Relaxed structures from a DFT study of interstitial Ta in LaAlO3 (R-3c)

They can include metastable forms and reference structures, such as a clean host or a free molecule. Learned potentials proposed many of the starting structures, and made any amorphous part.

A periodic cell (Al16La16O48Ta, charge +3), relaxed in r2SCAN with forces of up to 0.19 eV/Å left:
81
Lattice="-5.3688 3.0997 8.7405 -5.3688 -3.0997 -8.7405 0 -6.1993 8.7405" pbc="T T T"
La -5.413 -3.11 -5.418
Al -5.358 -6.222 -4.235
O -4.16 -2.243 -3.365
O -5.281 -4.663 -3.277
O -6.801 -2.451 -3.258
Al -5.306 -3.157 -2.191
La -7.734 -1.371 -1.353
O -3.796 -3.822 -1.237
La -5.365 -6.277 -1.112
O -5.341 -1.603 -1.067
La -2.705 -1.583 -1.082
O -6.484 -4.063 -1.011
Al -5.38 -9.275 -0.004
Al -7.901 -4.769 -0.044
Al -2.813 -4.733 0.014
O -4.229 -5.467 0.925
O -7.91 -3.009 0.931
O -1.425 -0.888 1.001
O -2.946 -3.159 1.136
La -5.379 -3.109 1.096
O -9.475 -0.956 1.063
O -6.786 -0.616 1.058
O -5.41 -7.853 1.156
O -6.875 -5.531 1.235
O -4.136 -0.785 1.16
Al -5.41 -6.248 2.18
Al -8.033 -1.541 2.204
Al -2.809 -1.494 2.209
O -3.929 -6.93 3.187
O -6.681 -2.319 3.175
La -5.398 -0.062 3.225
O -2.693 0.042 3.201
La -8.086 -4.677 3.28
O -5.345 -4.663 3.258
O -9.387 -2.493 3.259
O -8.167 -0.062 3.283
O -6.594 -7.037 3.396
O -4.031 -2.31 3.373
O -1.405 -2.195 3.441
La -2.894 -4.748 3.457
Al -5.42 -3.105 4.368
Al -8.078 1.493 4.377
O -4.207 0.82 5.217
O -6.813 -3.874 5.336
O -8.109 -6.205 5.422
La -5.347 -6.203 5.439
O -2.679 -6.203 5.429
La -8.091 -1.605 5.41
La -2.658 -1.581 5.409
O -4.114 -3.928 5.53
O -1.414 -3.822 5.503
O -5.481 -1.589 5.48
O -9.459 -3.912 5.57
O -6.891 0.677 5.594
Al -5.406 -0.013 6.361
Al -8.03 -4.609 6.544
Al -2.687 -4.683 6.593
O -3.728 -0.713 7.327
O -6.584 -5.374 7.526
O -5.187 1.608 7.527
O -1.256 -5.453 7.592
La -5.351 -3.067 7.647
O -7.916 -3.035 7.608
O -3.923 -5.542 7.689
O -2.721 -3.181 7.724
O -9.28 -5.379 7.771
O -6.273 -0.641 7.951
Al -5.336 -6.162 8.736
Ta -4.308 0.402 8.83
O -4.195 -1.832 9.641
O -5.299 -4.544 9.736
La -8.075 -4.681 9.839
La -2.672 -4.736 9.821
O -6.956 -2.499 10.007
La -6.121 -0.387 10.47
Al -5.431 -3.222 10.994
O -3.881 -3.774 11.805
O -6.599 -4.1 12.105
O -5.439 -1.719 12.214
Al -2.715 -4.654 13.03
La -5.383 -3.115 14.214

A periodic cell (Al16La16O48Ta, charge +3), relaxed in r2SCAN with forces of up to 0.31 eV/Å left:
81
Lattice="-5.3688 3.0997 8.7405 -5.3688 -3.0997 -8.7405 0 -6.1993 8.7405" pbc="T T T"
Al -5.355 -3.108 -8.669
La -5.404 -3.08 -5.493
Al -5.35 -6.052 -4.449
Al -7.928 -1.599 -4.41
O -5.186 -4.484 -3.428
O -6.643 -2.284 -3.3
O -3.974 -2.07 -3.145
Al -5.341 -3.028 -2.212
O -6.772 -3.932 -1.2
O -4.012 -3.815 -1.087
La -8.033 -1.594 -1.097
La -2.675 -1.553 -1.093
O -5.499 -1.609 -0.993
La -5.359 -5.812 -0.802
Al -2.657 -4.614 0.048
O -7.877 -3.054 1.038
O -2.6 -3.02 1.019
O -9.372 -0.853 0.971
O -6.759 -5.469 1.105
La -5.364 -3.056 1.127
O -4.027 -0.763 1.092
O -1.328 -0.678 1.12
O -5.152 -7.734 1.156
O -4.025 -5.278 1.207
O -6.702 -0.656 1.19
Al -8.077 -1.573 2.163
Al -2.653 -1.56 2.167
Al -5.338 -6.183 2.257
O -9.386 -2.512 3.148
La -5.337 -0.246 3.134
O -6.655 -7.068 3.23
O -4.029 -2.41 3.221
O -1.316 -2.342 3.234
La -8.056 -4.671 3.267
O -5.531 -4.659 3.319
La -2.65 -4.642 3.315
O -6.718 -2.266 3.324
O -8.32 -0.077 3.285
O -2.685 -0.073 3.316
O -3.969 -6.817 3.422
Al -8.119 1.428 4.292
Al -5.385 -3.138 4.388
O -8.063 -6.18 5.371
O -4.052 -3.991 5.405
O -6.784 0.523 5.361
La -5.444 -6.201 5.455
O -6.762 -3.806 5.523
La -8.055 -1.562 5.483
O -5.25 -1.615 5.493
La -2.712 -1.506 5.456
O -3.877 0.63 5.545
O -2.105 -5.956 5.568
O -9.44 -3.775 5.562
O -1.39 -3.477 5.624
Al -8.02 -4.646 6.571
Al -2.867 -4.571 6.63
Al -5.384 -0.117 6.613
O -4.042 -5.601 7.529
O -9.5 -5.428 7.536
O -6.777 -5.471 7.645
O -6.72 -0.87 7.618
O -5.529 1.585 7.555
La -5.448 -3.079 7.657
O -2.965 -3.11 7.745
O -1.335 -5.17 7.833
O -8.1 -3.139 7.769
O -4.08 -0.708 7.757
Al -5.382 -6.202 8.71
Al -2.756 -1.525 8.776
O -5.279 -4.555 9.655
La -8.041 -4.661 9.809
La -5.392 0.025 9.794
La -2.7 -4.64 9.857
O -6.71 -2.259 9.915
O -4.073 -2.12 9.993
Al -5.374 -3.11 10.836
O -6.755 -4.113 11.826
O -3.926 -3.966 11.84
O -5.488 -1.699 12.392
La -5.314 -3.967 13.644
Ta -5.562 -1.793 14.988

A periodic cell (Al16La16O48Ta, charge +2, atomic moments summing to 0.8 μB), relaxed in r2SCAN with forces of up to 0.31 eV/Å left:
81
Lattice="-5.3688 3.0997 8.7405 -5.3688 -3.0997 -8.7405 0 -6.1993 8.7405" pbc="T T T"
La -5.347 -3.231 -5.522
Al -5.369 -6.227 -4.32
O -6.726 -2.536 -3.355
O -5.21 -4.714 -3.209
O -3.933 -2.408 -3.2
Al -5.366 -3.189 -2.121
La -5.366 -6.199 -1.056
O -6.717 -3.963 -1.122
La -8.04 -1.562 -1.069
O -5.511 -1.554 -1.102
La -2.677 -1.578 -1.06
O -4.061 -3.795 -0.964
Al -10.727 0.001 0.011
Al -7.98 -4.629 0.054
Al -2.761 -4.627 0.054
Al -5.342 -0.086 0.133
O -6.702 -5.536 1.034
O -5.205 -7.772 1.106
O -7.858 -3.111 1.146
La -5.362 -3.126 1.123
O -9.402 -0.893 1.062
O -4.034 -0.913 1.08
O -4.054 -5.345 1.157
O -2.557 -3.109 1.16
O -6.717 -0.701 1.159
O -1.337 -0.715 1.174
Al -5.369 -6.203 2.129
Al -8.025 -1.565 2.207
Al -2.703 -1.563 2.224
O -6.747 -7.116 3.162
O -3.934 -6.936 3.247
La -8.039 -4.67 3.321
O -5.514 -4.664 3.278
La -2.664 -4.672 3.285
O -9.39 -2.413 3.257
O -4.009 -2.426 3.275
O -8.172 -0.018 3.271
La -5.366 -0.004 3.314
O -2.868 -0.016 3.284
O -6.693 -2.213 3.353
O -1.324 -2.233 3.368
Al -5.386 -3.041 4.302
Al -7.968 1.5 4.379
Al -2.747 1.502 4.377
La -5.377 -6.835 5.061
O -9.429 -4.003 5.429
O -3.994 -4.001 5.395
O -6.668 0.667 5.395
O -7.894 -6.242 5.507
O -2.533 -6.243 5.508
O -6.804 -3.766 5.465
O -1.354 -3.802 5.539
O -5.215 -1.574 5.537
La -2.685 -1.565 5.5
La -8.047 -1.547 5.49
O -4.01 0.835 5.552
Al -8.178 -4.654 6.568
Ta -5.364 -4.661 6.589
Al -2.55 -4.672 6.605
Al -5.362 0.064 6.553
O -9.374 -5.522 7.634
O -6.793 -0.719 7.635
O -5.515 1.587 7.64
O -3.924 -5.561 7.707
O -1.299 -5.322 7.743
O -8.195 -3.082 7.663
O -2.836 -3.084 7.666
O -6.734 -5.327 7.779
O -4.003 -0.59 7.787
La -5.35 -2.498 8.105
La -2.685 -4.654 9.847
La -8.061 -4.656 9.888
O -5.211 -4.662 9.896
O -6.793 -2.39 9.924
O -3.983 -2.209 10.009
La -5.379 0.108 9.956
Al -5.36 -3.124 11.044
O -6.673 -3.984 12.015
O -4.026 -3.792 12.137
O -5.522 -1.556 12.068
La -5.364 -3.129 14.23

A periodic cell (Al16La16O48Ta, charge +2, atomic moments summing to 2.6 μB), relaxed in r2SCAN with forces of up to 0.14 eV/Å left:
81
Lattice="-5.3688 3.0997 8.7405 -5.3688 -3.0997 -8.7405 0 -6.1993 8.7405" pbc="T T T"
Al -5.364 -3.098 -8.731
La -5.345 -3.227 -5.514
Al -5.364 -6.228 -4.319
O -6.702 -2.517 -3.369
O -5.203 -4.708 -3.214
O -3.957 -2.378 -3.208
Al -5.364 -3.185 -2.129
La -5.362 -6.21 -1.056
O -6.728 -3.959 -1.132
La -8.04 -1.55 -1.062
O -5.509 -1.561 -1.099
La -2.673 -1.583 -1.064
O -4.057 -3.803 -0.967
Al -7.988 -4.629 0.055
Al -2.745 -4.632 0.052
Al -5.362 -0.086 0.132
O -6.697 -5.532 1.038
O -9.386 -0.884 1.049
O -5.207 -7.773 1.107
La -5.361 -3.117 1.123
O -4.014 -0.894 1.055
O -4.037 -5.353 1.17
O -7.862 -3.114 1.15
O -2.553 -3.105 1.151
O -6.692 -0.724 1.196
O -1.323 -0.722 1.187
Al -5.365 -6.21 2.141
Al -8.024 -1.567 2.212
Al -2.704 -1.56 2.219
O -6.725 -7.114 3.188
O -9.405 -2.405 3.244
O -4.035 -2.403 3.237
O -3.965 -6.955 3.274
La -8.044 -4.666 3.312
O -5.511 -4.671 3.289
La -2.671 -4.671 3.29
O -8.176 -0.021 3.28
La -5.368 -0.009 3.31
O -2.866 -0.012 3.281
O -6.713 -2.232 3.378
O -1.341 -2.243 3.382
Al -5.365 -3.041 4.302
Al -7.982 1.504 4.38
Al -2.738 1.502 4.376
La -5.382 -6.76 5.116
O -9.395 -3.992 5.412
O -3.935 -3.937 5.356
O -6.67 0.674 5.398
O -7.892 -6.24 5.499
O -2.54 -6.235 5.504
O -6.788 -3.769 5.476
O -5.216 -1.567 5.532
La -2.685 -1.575 5.492
La -8.051 -1.544 5.494
O -1.312 -3.811 5.564
O -3.999 0.831 5.563
Al -8.173 -4.667 6.583
Ta -5.364 -4.661 6.589
Al -2.554 -4.659 6.59
Al -5.362 0.058 6.56
O -9.415 -5.514 7.608
O -6.77 -0.751 7.64
O -5.524 1.581 7.646
O -3.939 -5.558 7.697
O -8.189 -3.091 7.667
O -2.838 -3.085 7.673
O -6.793 -5.39 7.817
O -1.333 -5.333 7.761
O -4.026 -0.611 7.801
La -5.346 -2.571 8.054
La -8.053 -4.654 9.881
O -5.213 -4.656 9.884
La -2.68 -4.658 9.86
O -6.761 -2.372 9.898
La -5.384 0.099 9.948
O -4.003 -2.213 9.984
Al -5.362 -3.117 11.032
O -6.69 -3.974 12.003
O -4.03 -3.795 12.134
O -5.519 -1.555 12.067
La -5.37 -3.116 14.231

A periodic cell (Al16La16O48Ta, charge -1), relaxed in r2SCAN with forces of up to 0.33 eV/Å left:
81
Lattice="-5.3688 3.0997 8.7405 -5.3688 -3.0997 -8.7405 0 -6.1993 8.7405" pbc="T T T"
La -5.413 -3.099 -5.435
O -5.203 -4.586 -3.351
O -6.767 -2.359 -3.316
O -4.085 -2.27 -3.296
Al -5.357 -2.999 -2.184
O -5.45 -1.465 -1.169
La -8.091 -1.553 -1.106
La -2.706 -1.535 -1.081
O -4.009 -3.753 -1.05
O -6.727 -3.697 -0.95
La -5.02 -6.426 -0.772
Al -2.669 -4.609 0.023
Al -0.038 -0.051 0.021
O -4.089 -0.884 1.031
O -6.783 -5.504 1.112
La -5.397 -3.113 1.103
O -2.619 -3.126 1.144
O -9.472 -0.905 1.067
O -6.781 -0.759 1.053
O -1.408 -0.766 1.058
O -5.334 -7.839 1.242
O -4.026 -5.351 1.179
O -8.036 -3.138 1.193
Al -2.713 -1.545 2.129
Al -8.095 -1.549 2.188
Al -5.405 -6.182 2.251
O -2.786 0.112 3.136
O -5.499 -4.603 3.237
O -4.094 -2.377 3.199
O -8.166 0.062 3.212
O -6.708 -6.963 3.323
O -4.029 -6.844 3.349
La -8.078 -4.636 3.286
La -2.728 -4.616 3.283
O -9.381 -2.349 3.291
O -6.73 -2.209 3.309
O -1.337 -2.224 3.27
La -5.449 0.029 3.253
Al -8.079 -7.678 4.357
Al -2.727 -7.733 4.387
Al -5.448 -3.12 4.358
La -3.102 -1.307 5.152
O -1.394 -4.03 5.333
O -9.431 -3.976 5.424
O -4.108 -3.978 5.43
O -6.776 -3.888 5.408
O -6.807 0.682 5.446
O -4.154 0.897 5.436
O -2.668 -6.266 5.549
O -7.997 -6.226 5.522
La -5.409 -6.189 5.461
La -8.079 -1.553 5.473
O -5.493 -1.598 5.55
Al -8.034 -4.667 6.534
Al -2.762 -4.732 6.565
Ta -1.378 -2.316 6.564
Al -5.452 0.036 6.586
La -5.403 -3.078 7.644
O -7.992 -3.033 7.573
O -5.49 1.596 7.598
O -9.333 -5.525 7.683
O -4.035 -5.46 7.675
O -1.351 -5.369 7.698
O -6.682 -5.314 7.675
O -2.918 -3.146 7.737
O -6.709 -0.743 7.714
O -4.056 -0.651 7.699
Al -5.392 -6.195 8.734
Al -2.769 -1.51 8.831
La -2.699 -4.629 9.812
O -6.758 -2.419 9.815
O -4.111 -2.276 9.831
La -5.406 0.012 9.835
La -8.042 -4.661 9.87
O -5.321 -4.689 9.906
Al -5.392 -3.079 10.935
O -5.453 -1.489 11.931
O -6.704 -3.871 12.07
O -4.014 -3.723 12.053
Al -5.351 -0.016 13.035
La -5.399 -3.077 14.232

A periodic cell (Al16La16O48Ta, charge -1, atomic moments summing to 1.6 μB), relaxed in r2SCAN with forces of up to 0.33 eV/Å left:
81
Lattice="-5.3688 3.0997 8.7405 -5.3688 -3.0997 -8.7405 0 -6.1993 8.7405" pbc="T T T"
La -5.419 -3.105 -5.43
O -5.18 -4.586 -3.339
O -6.778 -2.373 -3.324
O -4.09 -2.281 -3.299
Al -5.377 -3.028 -2.175
O -5.44 -1.453 -1.188
La -8.083 -1.561 -1.109
La -2.725 -1.529 -1.092
O -4.006 -3.752 -1.037
O -6.722 -3.645 -0.916
La -4.986 -6.451 -0.737
Al -2.661 -4.602 0.028
Al -0.039 -0.058 0.026
O -4.086 -0.887 1.024
O -6.771 -5.515 1.092
La -5.402 -3.116 1.093
O -2.604 -3.125 1.15
O -9.474 -0.912 1.068
O -6.779 -0.762 1.054
O -1.408 -0.758 1.068
O -5.306 -7.837 1.241
O -4.017 -5.347 1.189
O -8.048 -3.152 1.206
Al -2.712 -1.546 2.123
Al -8.101 -1.557 2.187
Al -5.406 -6.183 2.258
O -2.811 0.108 3.141
O -5.515 -4.604 3.231
O -4.101 -2.382 3.193
O -8.164 0.069 3.204
O -6.711 -6.971 3.314
La -8.098 -4.628 3.271
La -2.717 -4.614 3.289
O -9.389 -2.341 3.301
O -6.737 -2.2 3.315
O -1.348 -2.214 3.29
La -5.453 0.035 3.253
O -4.032 -6.841 3.357
Al -8.08 -7.671 4.355
Al -2.732 -7.73 4.395
Al -5.458 -3.128 4.353
La -3.135 -1.282 5.121
O -1.396 -4.083 5.296
O -9.433 -3.981 5.432
O -4.112 -3.977 5.418
O -6.778 -3.879 5.414
O -6.809 0.673 5.438
O -4.163 0.912 5.441
O -7.984 -6.226 5.519
La -5.391 -6.199 5.474
O -5.47 -1.595 5.543
La -8.087 -1.548 5.472
O -2.679 -6.276 5.57
Al -8.027 -4.672 6.531
Al -2.742 -4.7 6.557
Ta -1.378 -2.312 6.558
Al -5.461 0.042 6.59
La -5.4 -3.081 7.648
O -8.018 -3.035 7.578
O -5.503 1.595 7.603
O -9.324 -5.543 7.68
O -4.029 -5.447 7.68
O -1.341 -5.356 7.706
O -6.679 -5.304 7.683
O -2.939 -3.142 7.719
O -6.71 -0.752 7.707
O -4.055 -0.648 7.689
Al -5.386 -6.198 8.726
Al -2.746 -1.512 8.799
La -2.697 -4.622 9.81
O -6.75 -2.428 9.807
O -4.099 -2.287 9.82
La -5.389 0 9.849
La -8.035 -4.661 9.871
O -5.323 -4.696 9.917
Al -5.386 -3.071 10.935
O -5.438 -1.476 11.916
O -6.708 -3.867 12.068
O -4.013 -3.716 12.053
Al -5.372 -0.017 13.064
La -5.406 -3.07 14.233

A periodic cell (Al16La16O48Ta, charge +5), relaxed in r2SCAN with forces of up to 0.22 eV/Å left:
81
Lattice="-5.3688 3.0997 8.7405 -5.3688 -3.0997 -8.7405 0 -6.1993 8.7405" pbc="T T T"
Al -5.381 -3.126 -8.663
La -5.365 -3.142 -5.399
O -5.209 -4.62 -3.257
O -6.683 -2.369 -3.273
O -3.993 -2.203 -3.098
Al -5.415 -3.087 -2.114
O -6.727 -3.98 -1.129
La -5.492 -6.167 -0.992
O -4.032 -3.804 -0.952
La -8.054 -1.693 -1.015
O -5.526 -1.584 -0.985
La -2.651 -1.467 -0.927
Al -8.048 -4.656 0.007
Al -5.343 -0.035 0.074
Al -2.687 -4.635 0.157
O -5.219 -7.701 1.025
O -7.967 -3.07 1.048
O -6.692 -5.472 1.089
La -5.36 -3.11 1.134
O -2.54 -3.066 1.131
O -4.006 -0.824 1.124
O -9.371 -0.747 1.119
O -6.699 -0.66 1.209
O -1.333 -0.683 1.246
O -4.016 -5.314 1.258
Al -8.046 -1.492 2.132
Al -5.312 -6.247 2.215
Al -2.683 -1.583 2.264
La -8.026 -5.205 3.003
O -6.734 -7.17 3.174
O -4.053 -2.469 3.233
O -9.349 -2.431 3.237
O -4.037 -7.023 3.337
La -2.687 -4.643 3.32
O -6.768 -2.366 3.302
La -5.351 -0.016 3.324
O -5.506 -4.765 3.433
O -1.335 -2.312 3.361
O -8.123 -0.064 3.434
O -2.822 -0.115 3.415
Al -8.065 -3.003 4.275
Al -2.681 -7.728 4.408
Al -5.298 -3.105 4.408
Al -0.079 -3.107 4.407
Al -2.678 1.423 4.423
O -9.295 -3.831 5.285
O -7.872 -6.185 5.377
O -2.615 -6.128 5.411
O -6.821 -3.586 5.449
O -5.29 -1.46 5.418
La -5.241 -6.274 5.493
O -4.068 -3.884 5.545
La -2.696 -1.573 5.497
O -1.294 -3.807 5.61
O -6.696 0.851 5.572
O -4.003 0.908 5.619
La -8.053 -1.056 5.89
Ta -8.049 -4.696 6.643
Al -2.683 -4.659 6.598
Al -5.307 0.027 6.625
O -4.017 -5.552 7.631
O -9.473 -5.54 7.55
O -1.361 -5.462 7.714
O -6.633 -5.37 7.691
O -2.752 -3.164 7.748
O -6.677 -0.85 7.712
O -4.013 -0.801 7.685
O -8.219 -3.095 7.758
La -5.245 -3.046 7.758
O -5.434 1.483 7.812
La -2.703 -4.793 9.809
O -5.268 -4.635 9.808
O -6.727 -2.397 9.862
O -4.045 -2.296 9.878
La -5.374 -0.024 9.878
La -8.049 -4.654 10.017
Al -5.417 -3.146 10.95
O -6.705 -4.001 12.015
O -4.041 -3.948 12.059
O -5.472 -1.619 12.1
La -5.49 -3.17 14.193

A periodic cell (Al16La16O48Ta, charge +2, atomic moments summing to 0.7 μB), relaxed in r2SCAN with forces of up to 0.23 eV/Å left:
81
Lattice="-5.3688 3.0997 8.7405 -5.3688 -3.0997 -8.7405 0 -6.1993 8.7405" pbc="T T T"
Al -5.366 -3.129 -8.695
La -5.355 -3.132 -5.427
O -5.49 -4.472 -3.413
O -4.048 -2.181 -3.152
O -6.714 -2.186 -3.135
Al -5.442 -3.081 -2.127
O -6.745 -3.94 -1.121
La -5.424 -6.161 -0.992
O -4.111 -3.972 -0.996
La -8.048 -1.62 -1.039
La -2.692 -1.508 -0.957
O -5.358 -1.653 -0.901
Al -5.369 -0.027 0.042
Al -2.679 -4.661 0.159
O -5.302 -7.687 0.979
O -8.068 -3.052 0.997
O -2.696 -3.006 1.027
O -6.643 -5.394 1.102
La -5.372 -3.133 1.129
O -9.373 -0.698 1.185
O -6.711 -0.725 1.181
O -4.015 -0.675 1.213
O -1.331 -0.704 1.215
O -4.003 -5.33 1.283
Al -5.305 -6.256 2.221
Al -2.68 -1.587 2.247
Al -8.047 -1.547 2.177
La -8.052 -5.244 2.992
O -6.681 -7.209 3.2
O -6.744 -2.507 3.25
O -4.039 -2.465 3.227
O -1.329 -2.489 3.226
O -4.018 -7.099 3.263
La -2.684 -4.65 3.335
O -9.362 -2.469 3.27
La -5.373 -0.037 3.308
O -8.033 -0.095 3.444
O -5.418 -4.807 3.513
O -2.663 -0.192 3.5
Al -2.682 -7.733 4.378
Al -8.053 -3.071 4.377
Al -5.294 -3.079 4.417
Al -0.065 -3.083 4.424
Al -2.679 1.404 4.419
O -8.061 -6.223 5.282
O -5.283 -1.371 5.327
O -2.694 -6.107 5.366
La -5.26 -6.278 5.493
La -2.68 -1.58 5.525
O -4.018 -3.79 5.57
O -1.323 -3.813 5.578
O -6.69 0.925 5.604
O -4.012 0.892 5.593
O -9.453 -3.376 5.71
O -6.622 -3.439 5.688
La -8.039 -1.025 5.89
Ta -8.061 -4.642 6.424
Al -2.682 -4.654 6.594
Al -5.288 0.018 6.613
O -6.661 -5.577 7.536
O -9.473 -5.538 7.535
O -4.021 -5.519 7.638
O -1.366 -5.549 7.645
O -3.993 -0.866 7.608
La -5.308 -3.077 7.737
O -2.671 -3.195 7.785
O -6.619 -0.857 7.76
O -5.333 1.446 7.84
O -8.029 -3.194 7.942
Al -2.682 -1.557 8.73
O -5.467 -4.583 9.717
La -2.673 -4.768 9.79
O -4.089 -2.304 9.834
La -8.053 -4.673 9.913
La -5.353 -0.03 9.884
O -6.722 -2.205 10.038
Al -5.426 -3.153 10.962
O -4.042 -4.114 11.927
O -6.714 -3.982 12.014
O -5.276 -1.706 12.26
La -5.48 -3.169 14.231

A periodic cell (Al16La16O48Ta, charge +3), relaxed in r2SCAN with forces of up to 0.15 eV/Å left:
81
Lattice="-5.3688 3.0997 8.7405 -5.3688 -3.0997 -8.7405 0 -6.1993 8.7405" pbc="T T T"
Al -5.372 -3.132 -8.672
La -5.338 -3.143 -5.39
O -5.214 -4.61 -3.286
O -6.692 -2.368 -3.282
O -4.05 -2.117 -3.111
Al -5.437 -3.09 -2.121
O -6.736 -4.011 -1.166
La -5.452 -6.157 -1.008
La -8.053 -1.653 -1.035
O -5.553 -1.603 -0.975
O -4.105 -3.826 -0.873
La -2.667 -1.487 -0.933
Al -5.354 -0.04 0.073
Al -2.683 -4.659 0.187
O -5.252 -7.697 1.006
O -7.98 -3.055 0.981
O -6.686 -5.441 1.096
La -5.368 -3.115 1.137
O -4.003 -0.828 1.119
O -9.354 -0.728 1.128
O -2.556 -3.092 1.163
O -6.673 -0.68 1.247
O -4.008 -5.347 1.275
O -1.314 -0.703 1.251
Al -8.042 -1.523 2.117
Al -5.322 -6.259 2.218
Al -2.683 -1.585 2.263
La -8.011 -5.098 3.04
O -6.734 -7.163 3.165
O -9.382 -2.498 3.15
O -6.759 -2.475 3.216
O -4.058 -2.453 3.243
O -4.038 -7.052 3.313
La -2.693 -4.645 3.321
La -5.378 -0.02 3.335
O -5.465 -4.784 3.439
O -1.351 -2.318 3.374
O -8.112 -0.094 3.445
O -2.826 -0.104 3.397
Al -2.681 -7.718 4.389
Al -5.321 -3.104 4.397
Al -0.071 -3.115 4.397
Al -8.096 -2.784 4.353
Al -2.672 1.443 4.399
O -9.308 -3.866 5.269
O -7.876 -6.2 5.373
O -2.62 -6.098 5.37
O -5.317 -1.444 5.397
La -5.264 -6.254 5.494
O -4.049 -3.841 5.54
O -6.778 -3.637 5.466
La -2.688 -1.572 5.488
O -6.64 0.914 5.549
O -1.285 -3.798 5.627
O -3.979 0.896 5.608
La -8.046 -0.904 6.011
Ta -8.042 -4.674 6.598
Al -2.688 -4.66 6.595
Al -5.275 0.026 6.624
O -9.481 -5.57 7.563
O -4.049 -5.551 7.6
O -3.989 -0.838 7.638
O -1.369 -5.494 7.692
La -5.27 -3.071 7.743
O -6.703 -5.433 7.783
O -2.749 -3.197 7.777
O -8.204 -3.1 7.782
O -6.583 -0.884 7.81
O -5.386 1.465 7.82
Al -2.677 -1.564 8.73
La -2.686 -4.792 9.82
O -5.241 -4.638 9.813
O -6.73 -2.424 9.884
O -4.041 -2.272 9.892
La -5.385 -0.031 9.871
La -8.052 -4.671 9.977
Al -5.408 -3.15 10.962
O -6.715 -4.02 11.988
O -4.033 -3.916 12.064
O -5.503 -1.632 12.11
La -5.468 -3.145 14.212

A periodic cell (Al16La16O48Ta, charge +2, atomic moments summing to 0.8 μB), relaxed in r2SCAN with forces of up to 0.31 eV/Å left:
81
Lattice="-5.3688 3.0997 8.7405 -5.3688 -3.0997 -8.7405 0 -6.1993 8.7405" pbc="T T T"
La -5.393 -3.125 -5.513
O -4.187 -2.247 -3.513
O -5.46 -4.661 -3.278
O -6.876 -2.417 -3.172
Al -5.385 -3.089 -2.372
O -3.727 -3.845 -1.431
La -2.379 -1.369 -1.339
O -5.266 -1.449 -1.229
La -5.336 -6.146 -1.104
La -8.027 -1.558 -1.085
O -6.298 -3.784 -0.825
Ta -4.335 -2.726 0.089
O -4.198 -5.003 0.893
O -5.311 -7.634 0.999
O -2.516 -3.038 1.008
O -6.823 -0.801 1.008
O -1.415 -0.607 1.036
O -8.282 -3.111 1.121
O -4.108 -0.947 1.07
O -9.514 -0.763 1.169
O -6.95 -5.558 1.288
La -6.067 -3.425 1.709
Al -5.401 -6.273 2.231
Al -8.168 -1.459 2.206
Al -2.665 -1.535 2.191
O -3.861 -6.847 3.061
O -1.28 -2.261 3.186
O -8.067 0.07 3.211
La -2.697 -4.637 3.255
O -3.973 -2.441 3.328
La -5.391 0.017 3.307
O -2.775 -0.022 3.258
O -6.574 -7.157 3.366
La -8.235 -4.722 3.444
O -9.369 -2.297 3.372
O -6.734 -2.142 3.431
O -5.392 -4.777 3.468
Al -0.034 -3.078 4.363
Al -2.691 1.521 4.369
Al -5.332 -3.096 4.511
O -1.439 -3.846 5.327
O -8.027 -6.185 5.437
O -2.721 -6.184 5.418
La -8.013 -1.559 5.402
La -2.699 -1.582 5.413
O -4.144 0.874 5.364
La -5.36 -6.192 5.475
O -9.475 -3.91 5.532
O -6.774 -3.8 5.478
O -5.279 -1.546 5.487
O -6.784 0.675 5.481
O -4.085 -3.897 5.592
Al -2.647 -4.597 6.543
Al -8.036 -4.656 6.588
Al -5.29 -0.031 6.551
O -1.195 -5.356 7.513
O -3.776 -0.693 7.503
O -6.602 -5.391 7.594
La -5.342 -3.156 7.641
O -2.537 -3.029 7.619
O -9.268 -5.518 7.696
O -8.053 -3.157 7.711
O -6.473 -0.924 7.738
O -5.322 1.523 7.663
O -3.887 -5.38 7.77
Al -5.367 -6.176 8.734
Al -10.697 -6.146 8.727
Al -7.897 -1.637 8.695
Al -2.768 -1.599 8.747
O -4.205 -2.328 9.662
La -8.029 -4.702 9.816
La -2.69 -4.653 9.83
La -5.373 0.015 9.84
O -5.374 -4.728 9.892
O -6.851 -2.431 9.956
Al -5.386 -3.122 10.915
O -3.906 -3.797 11.923
O -5.337 -1.532 11.987
O -6.572 -3.916 12.13
Al -8.068 -4.626 13.03
La -5.336 -3.081 14.171
